DFT results

r2SCANh run on NaCl-type CaTe (remark: without LO-TO splitting) finished: highest Γ-point phonon frequency = 157 1/cm
r2SCAN+U run on Na2CuTiO4 (P-1) (remark: without LO-TO splitting) finished: highest Γ-point phonon frequency = 660 1/cm
B3LYP run on GeO2 (I4/m) (remark: without LO-TO splitting) finished: highest Γ-point phonon frequency = 818 1/cm [measured: GeO2 (rutile-type, P42/mnm): highest zone-centre phonon 873 cm⁻¹ (300 K, micro-Raman spectroscopy)]
r²SCAN run on La2MgO4 (P42/ncm) (remark: without LO-TO splitting) finished: highest Γ-point phonon frequency = 674 1/cm
r²SCAN run on BeB2S4 (I-4) (remark: without LO-TO splitting) finished: highest Γ-point phonon frequency = 707 1/cm
r²SCAN run on A-Gd2O3 (remark: without LO-TO splitting) finished: highest Γ-point phonon frequency = 476 1/cm [measured: Gd2O3 (Ia-3): highest zone-centre phonon 569 cm⁻¹ (powder, Raman)]
r2SCAN+rVV10 run on CaCu2SnGeTe4 (Cm) (remark: without LO-TO splitting) finished: highest Γ-point phonon frequency = 205 1/cm
r²SCAN run on SrO2 (Immm) (remark: without LO-TO splitting) finished: highest Γ-point phonon frequency = 884 1/cm [measured: SrO2 (I4/mmm): highest zone-centre phonon 865 cm⁻¹ (powder, Raman)]
r2SCAN+rVV10 run on WMoS8 (P1) (remark: without LO-TO splitting) finished: highest Γ-point phonon frequency = 475 1/cm
r2SCAN+U run on UWO6 (P4) (remark: without LO-TO splitting) finished: highest Γ-point phonon frequency = 936 1/cm
r²SCAN run on CaBe3TeO7 (P6_3mc) (remark: without LO-TO splitting) finished: highest Γ-point phonon frequency = 1000 1/cm
r²SCAN run on MoSb2O6 (Aea2) (remark: without LO-TO splitting) finished: highest Γ-point phonon frequency = 966 1/cm
r²SCAN run on La4Sc3AlO12 (P2_1/c) (remark: without LO-TO splitting) finished: highest Γ-point phonon frequency = 713 1/cm
HSE06 run on AlGeO3 (C2/m) (remark: without LO-TO splitting) finished: highest Γ-point phonon frequency = 869 1/cm
r²SCAN run on SrLa2O4 (I-42d) (remark: without LO-TO splitting) finished: highest Γ-point phonon frequency = 480 1/cm
r2SCANh run on Y2O2Te (I4/mmm) (remark: without LO-TO splitting) finished: highest Γ-point phonon frequency = 522 1/cm
PBE0 run on Lu2O3 (Amm2) (remark: without LO-TO splitting) finished: highest Γ-point phonon frequency = 608 1/cm [measured: Lu2O3 (Ia-3): highest zone-centre phonon 612 cm⁻¹ (Raman)]
r2SCAN+U+rVV10 run on TaVO5 (Pnma) (remark: without LO-TO splitting) finished: highest Γ-point phonon frequency = 1023 1/cm
r2SCANh run on CdInGaGeN4 (Pc) (remark: without LO-TO splitting) finished: highest Γ-point phonon frequency = 762 1/cm
r²SCAN run on CaMgMn2O4 (R-3m) (remark: without LO-TO splitting) finished: highest Γ-point phonon frequency = 594 1/cm
r2SCANh run on SnGeSe2 (P2_13) (remark: without LO-TO splitting) finished: highest Γ-point phonon frequency = 214 1/cm
PBE0 run on TlEr2W2O8(AsO4) (C2/c) (remark: without LO-TO splitting) finished: highest Γ-point phonon frequency = 1024 1/cm
HSE06 run on CaYTa2O3N3 (R3) (remark: without LO-TO splitting) finished: highest Γ-point phonon frequency = 987 1/cm
r2SCANh run on Ca3HgTi4O12 (P4_22_12) (remark: without LO-TO splitting) finished: highest Γ-point phonon frequency = 837 1/cm
HSE06 run on Mg3Be2N3F (P2_1/m) (remark: without LO-TO splitting) finished: highest Γ-point phonon frequency = 951 1/cm
r²SCAN run on Lu2W3O12 (Pm) (remark: without LO-TO splitting) finished: highest Γ-point phonon frequency = 1034 1/cm
r2SCANh run on TaNbO5 (Cc) (remark: without LO-TO splitting) finished: highest Γ-point phonon frequency = 965 1/cm
r²SCAN run on HBO2 (Pna2_1) (remark: without LO-TO splitting) finished: highest Γ-point phonon frequency = 3550 1/cm
r2SCAN+U run on Na3Li2Cu3Ti4O12 (C2/m) (remark: without LO-TO splitting) finished: highest Γ-point phonon frequency = 755 1/cm
PBE0 run on anatase HfO2 (I41/amd) (remark: without LO-TO splitting) finished: highest Γ-point phonon frequency = 657 1/cm [measured: HfO2 (P21/c): highest zone-centre phonon 773 cm⁻¹ (Raman scattering)]
r²SCAN run on B2P2O7F2 (P-3) (remark: without LO-TO splitting) finished: highest Γ-point phonon frequency = 1332 1/cm
r2SCAN0 run on Rb2Ge4O9 (P6_3/m) (remark: without LO-TO splitting) finished: highest Γ-point phonon frequency = 1002 1/cm